Tl4CdHgSi2Se8 (P-42m) by DFT (PBEsol) => C13 18.85 GPa, C33 75.08 GPa, C44 9.12 GPa, optical transition energy (median) 3.905 eV, Voigt-Reuss-Hill Poisson ratio ν_VRH 0.332, longitudinal acoustic velocity (polycrystalline average) 2.538 km/s
hexagonal Sc₃RuIr₂Pb₃ (P-62m) by r2SCAN meta-GGA => formation energy per atom -0.54 eV/atom
monoclinic CAsF₅N₂OTe₂ (P2₁/c) by SevenNet-0+D3(BJ) (machine-learned potential) (remark: doubtful: it relaxed to a cell whose proportions differ from the given one's by over 8%; without LO-TO splitting) => top zone-centre optical mode 1465 cm-1
rhombohedral Pb₃ZnSTe₃ (R3m), at the lattice parameters of Cd₃ZnSTe₃ by r²SCANh (remark: doubtful: a control may not isolate what it is meant to, or may not be quite as described) => computed direct band gap 1.115 eV, optical transition energy (median) 2.953 eV
monoclinic In₂Ga₂SSe₃ (Pm), -2.4% isotropic strain within the (001) plane by HSE06+D3 => average electron effective mass 0.23 mₑ
beta-MoB (Cmcm), +0.5% biaxial strain in the (100) plane by r2SCAN meta-GGA => a-axis length 3.135 Å, lattice constant b 8.538 Å, c-axis lattice parameter 3.099 Å, density ρ 8.550 g/cc, average nearest-neighbor distance 2.087 Å, minimum first-shell distance around B 1.854 Å [expt.: MoB (Cmcm): a = 3.142, b = 8.496, c = 3.072 Å (on the paper's own axes); unstrained MoB (β, Cmcm): density = 8.4 g/cm³]
monoclinic Ga₃Te₄ (C2/m) by PET-OMat-S (machine-learned potential) (remark: without LO-TO splitting) => top zone-centre optical mode 214 cm-1
rhombohedral CaMnCl₆ (R-3) by HSE06 hybrid DFT => density ρ 2.591 g/cc, average nearest-neighbor distance 2.342 Å, a-axis length 6.294 Å, c-axis lattice parameter 17.24 Å, average distance from the Mn site to its 6 nearest neighbors 2.277 Å
rhombohedral Ba₃SeO₆ (R-3) by DFT (PBEsol) => formation energy per atom -2.18 eV/atom
rhombohedral Bi₄SSeTe₄ (R3m) by r²SCAN+rVV10 => volume 32.4 Å^3/atom
tetragonal IrPtAg₂Al₄ (P4mm) by DFT (PBEsol) => density ρ 9.866 g/cc, average nearest-neighbor distance 2.679 Å, a-axis length 2.903 Å, c-axis lattice parameter 14.20 Å, average distance from the Ir site to its 8 nearest neighbors 2.591 Å
rhombohedral Li₃TeS₃F (R3m) by SevenNet-l3i5 (machine-learned potential) => bulk modulus B 18 GPa
high-temperature La₂WO₆, -1.5% isotropic strain within the (001) plane by DFT (PBEsol) => static dielectric constant ε_0 21.4
monoclinic As₄Te₅ (P2₁/m), under 2 GPa pressure by rev-vdW-DF2 => volume 28.2 Å^3/atom
trigonal NaInHfF₆ (P312), +2% isotropic strain within the (10-10) plane by GLLB-SC (remark: doubtful) => directionally averaged hole effective mass (harmonic mean) 2.468 mₑ
MgSc2Ge2 (P4/mbm) by PET-MAD-S 1.6 (machine-learned potential) => bulk modulus B 82 GPa
HfZrCoSi2 (I-4m2) by PBEsol+SOC => computed band-gap energy 0.00 eV
Pb2CdSnS4 (P4mm), +1% biaxial strain in the (001) plane by r2SCAN meta-GGA (remark: doubtful: the gap is so narrow that the bands may be crossed or inverted) => computed band-gap energy 0.05 eV
monoclinic Ta₅Ru (C2/m), (001) plane strained biaxially by -1.5%, remaining dimensions unchanged by r2SCAN meta-GGA => average nearest-neighbor distance 2.757 Å, minimum first-shell distance around Ta 2.750 Å, distance from tantalum to the furthest atom in its first coordination sphere 3.309 Å
tetragonal CaCoSb₂ (P4/nmm), under 2 GPa pressure by DFT (PBEsol) (remark: doubtful: the k-mesh, or the interpolation on it, may be too coarse) => magnetocrystalline anisotropy energy (MAE, easy axis positive) 0.006 meV/atom, magnetocrystalline anisotropy energy per unit volume (positive values favor an easy axis) 0.045 MJ/m³
tetragonal VRuPd₂ (P4/mmm) by AM05 => volume 13.7 Å^3/atom
Ti8AgPdZn2 (I4/mmm) by r²SCAN+rVV10 => formation energy per atom -0.22 eV/atom
monoclinic C₄H₁₀Cl₂N₁₀Zn (C2/c), +2.4% isotropic strain within the (001) plane by PBEsol+D3(BJ) => computed band-gap energy 4.39 eV
monoclinic C₇H₅AtO₂ (P2₁) by rVV10 => directionally averaged hole effective mass (harmonic mean) 1.504 mₑ, Voigt–Reuss–Hill shear modulus 4.16 GPa, Hill-averaged Young's modulus 11.50 GPa, Voigt-Reuss-Hill Poisson ratio ν_VRH 0.381
Ge5Si8C (R3m), -3% biaxial strain in the (0001) plane, other dimensions held by r²SCAN+rVV10 => mean density of states in a window of roughly ±0.4 eV centred on E_F 0.078 states/eV per atom
cubic TaIr₇ (Fm-3m) by r2SCAN meta-GGA => volume 14.6 Å^3/atom
Ag3NbSe3Te (R3m) by TASK => photon energy at which the absorption coefficient reaches 10 μm⁻¹ 2.354 eV, reflectivity at 589 nm 24.15 %, optical constant n at 589 nm 2.930, k at 589 nm 0.070, optical constant n at 193 nm 1.845, k at 193 nm 0.751
orthorhombic Mg₂Cd₃S₃Se₂ (Imm2), -1% [001] uniaxial strain by HSE06 hybrid DFT => a-axis length 4.197 Å, lattice constant b 4.204 Å, c-axis lattice parameter 29.02 Å, density ρ 4.150 g/cc, average nearest-neighbor distance 2.528 Å, minimum first-shell distance around Cd 2.553 Å
ZnN2O6 (Pa-3) by r²SCAN+D3(BJ) => average electron effective mass 8.07 mₑ
BaZrHf2O7 (C2) by SCAN+rVV10 (remark: doubtful) => average electron effective mass 1.48 mₑ
Ca2Sr2SiGe (P-4m2) by r2SCAN meta-GGA (remark: doubtful) => directionally averaged hole effective mass (harmonic mean) 0.634 mₑ
alpha-nitrogen (N), under 1.5 GPa pressure by HSE06+D3 (remark: doubtful: the pseudopotential, basis or grid may have caused an error) => volume 17.6 Å^3/atom